Within HSE06 hybrid DFT, KNaMg2Bi2 (P4mm, #99) is found to have an electron effective mass m* of 0.07 m0.
Within r2SCAN+rVV10, Sn3Ge2S10 (P-3m1) (-2.4% biaxial strain in the (0001) plane, other dimensions held) is found to have a calculated E_g (direct) of 1.285 eV.
Al5C3N (P6_3mc, #186) (under uniaxial strain of +1% in the [11-20] direction, other dimensions fixed) was studied in DFT (PBEsol), where its calculated band gap equals 0.7 eV. As measured, unstrained Al5C3N (alloy, P63/mmc) has a band gap of 2.2 eV.
BaMnGa2Ge (P4/mmm) was studied in PBEsol+DMFT, where its calculated band gap equals 0.0 eV.
HfPdGa (P-6m2, #187) was studied in DFT (PBEsol), where its formation energy equals -0.7 eV/atom.
Within AM05, CaLuZn4 (F-43m, #216) (remark: doubtful: it includes the strain energy of another functional's geometry) is found to have a formation energy of -0.3 eV/atom.
Within r2SCAN meta-GGA, W2Ru3Cu3 (Amm2) is found to have an electrical resistivity at 300 K of 40 μΩ·cm.
CaAg2O4 (I4_1/a, #88) was studied in r2SCAN meta-GGA, where its a-axis lattice constant equals 5.938 Å, its c equals 10.06 Å, its density equals 5.990 g/cm^3 and its mean NN distance equals 2.064 Å.